DFT results

formula; symmetry; system; method; remark; result; observed
K₂TaNbO₆; Pmm2; -; PBEsol; without LO-TO splitting; maximum zone-center phonon frequency (no LO-TO splitting) 821 1/cm; -
HfTiSe4; P-4m2; -; MACE-MPA-0 (machine-learned potential); without LO-TO splitting; maximum zone-center phonon frequency (no LO-TO splitting) 217 1/cm; -
HfTi₂V₃N₆; C2/m; under uniaxial strain of +2% in the [001] direction, other dimensions fixed; PBEsol; -; "density of states within about 0.4 eV of the Fermi energy 0.560 states/eV per atom; strain energy 5.993 meV/atom; uniaxial tensile stress (negative in compression) 9.921 GPa"; -
Sr₂SeSO₂; Cc; under biaxial strain of +2% in the (001) plane; PBE+D4; -; effective mass of electrons 0.76 m_0; -
LiH; Fm3̄m; -; PET-OMat-S+D3(BJ) (machine-learned potential); -; cell volume per atom 7.2 Å³ per atom; volume 8.16 Å³/atom (diffraction)
CdZn3S2Te2; Cmm2; +1.5% uniaxial strain along [001]; PBEsol; -; effective mass of electrons 0.10 m_0; -
NiB; P63/mmc; +2% biaxial strain in the (0001) plane; PBEsol; without LO-TO splitting; maximum zone-center phonon frequency (no LO-TO splitting) 1131 1/cm; -
MoS₂; -; isolated sheet; PET-OMat-S (machine-learned potential); without LO-TO splitting; maximum zone-center phonon frequency (no LO-TO splitting) 460 1/cm; -
ZrTiSi₂; P2₁/m; -; PBE; -; density of states within about 0.2 eV of the Fermi energy 0.288 states/eV per atom; -
Y₃Sc₃GaN₇; R3m; -; PBE; -; theoretical E_g 0.29 eV; -
KNa₂CuO₂; I4mm; -; PBEsol; -; theoretical E_g 1.52 eV; -
Sn₆O; P3̄1m; -; GFN1-xTB (tight binding); without LO-TO splitting; maximum zone-center phonon frequency (no LO-TO splitting) 357 1/cm; -
GeSiN2O; P21; +2.25% biaxial strain in the (100) plane, other dimensions held; PBEsol; -; effective mass of electrons 0.40 m_0; -
W₃VSi₅; Imm2; -; PBEsol; -; "density of states within about 0.2 eV of the Fermi energy 0.504 states/eV per atom; spin polarization ratio near the Fermi energy 38.07 %; largest local spin magnetic moment μ_spin 0.730 Bohr magnetons"; -
CsFeSiO4; Pna21; -; PBE+U; -; cell volume per atom 18.2 Å³ per atom; -
HfZrTi₂S₈; Amm2; -; MACE-MPA-0 (machine-learned potential); -; heat of formation -1.12 eV atom⁻¹; -
Cd₂SSe; P3m1; under biaxial strain of -1.2% in the (0001) plane; PBE+D3(BJ); -; theoretical E_g 0.70 eV; -
ScIn4GaN6; P3m1; -; SevenNet-0 (machine-learned potential); without LO-TO splitting; maximum zone-center phonon frequency (no LO-TO splitting) 620 1/cm; -
GaSe; I4/mcm; +1.2% uniaxial strain along [110]; r2SCAN; -; "strain energy 0.342 meV/atom; uniaxial tensile stress (negative in compression) 0.536 GPa"; -
PbHgS2; R3m; -; r2SCAN+rVV10; -; cell volume per atom 26.7 Å³ per atom; -
Fe2Ni; Fd-3m; -; PBE; -; cell volume per atom 11.7 Å³ per atom; -
rutile SnO2; P42/mnm; -0.75% biaxial strain in the (110) plane; PBEsol; -; lowest optical-branch frequency at the BZ center (negative for an imaginary mode) 92.46 1/cm; -
Ge2InSbTe5; P3m1; +3% uniaxial strain along [1-100]; rev-vdW-DF2; -; cell volume per atom 31.3 Å³ per atom; -
rock-salt CaSe; Fm-3m; -; r2SCAN; without LO-TO splitting; maximum zone-center phonon frequency (no LO-TO splitting) 180 1/cm; highest zone-centre phonon 168 cm⁻¹ (single crystal, infrared reflection)